| formula | space group | case | measured | functional | V/N [Å^3/atom] |
|---|---|---|---|---|---|
| triclinic Ag2Mo2O7 | - | under biaxial strain of -1% in the (100) plane | unstrained Ag2Mo2O7 (P-1): volume = 13.36 Å³/atom (diffraction) | DFT-PBEsol | 13.2 |
| La2TiN2Se2 | I4/mmm | - | - | DFT-HSE06 | 18.6 |